Simulation summary

Experimentally, C9H8BrNO2 (P-1) at ambient pressure has a volume of 11.08 Å³/atom (296 K, diffraction). C9H8BrNO2 (P-1) (at 8 GPa) was studied in rVV10, where its V/N equals 8.0 A^3/atom.
Within r2SCAN, NiLaLiSi (F-43m, cubic) is found to have an enthalpy of formation of -0.40 eV/atom.